First-principles data

Formula	Space group	Case	Functional	Remark	Highest zone-center phonon [cm⁻¹]	measured
hcp Cu	-	-	GFN1-xTB (tight binding)	without LO-TO splitting	145	-
As8C4GeSi	P-43m, No. 215	-	PET-OMAD-S (machine-learned potential)	without LO-TO splitting	1093	-
TiW	Pm-3m	+2.4% uniaxial strain along [111]	DFT-r2SCAN	without LO-TO splitting	249	-
AgLi7O4	P2/m, No. 10	-	MACE-MPA-0 (machine-learned potential)	without LO-TO splitting	750	-
BiClHf	-	atomically thin sheet, both in-plane lattice constants changed by +1%	DFT-PBE	without LO-TO splitting	274	-
CdPbSeTe	R3m, No. 160	uniaxial [0001] strain of -1.6%	DFT (LDA)	without LO-TO splitting	135	-
As4K3Li6Na3	Cm, No. 8	-	PET-OMat-S (machine-learned potential)	without LO-TO splitting	526	-
chalcopyrite As2MgSi	-	-	DFT-PBEsol	without LO-TO splitting	389	-
half-Heusler BiFeNb	F-43m, No. 216	-	PET-OMat-S (machine-learned potential)	without LO-TO splitting	243	-
CNTaZr	P4/mmm, No. 123	-	PET-OMat-S (machine-learned potential)	without LO-TO splitting	580	-
B2 RuTi	Pm-3m	-	DFT-r2SCAN	without LO-TO splitting	234	-
In4PSb3	P-43m, No. 215	-	DFT-PBEsol	without LO-TO splitting	274	-
InN2Sc	Cmmm, No. 65	-	DFT-PBEsol	without LO-TO splitting	570	-
GeO4Sn	P21/c, No. 14	(001) in-plane biaxial strain of +0.8%	DFT-PBE	without LO-TO splitting	728	-
CNbPW	Pmma, No. 51	-	PET-MAD-S 1.6 (machine-learned potential)	without LO-TO splitting	779	-
wurtzite CdS	P63mc, No. 186	-	DFT (LDA)	doubtful: the cell may not be fully relaxed; without LO-TO splitting	307	CdS (F-43m): highest zone-centre phonon = 246 cm⁻¹ (film, 4.1 nm, 100 K, in situ resonant Raman)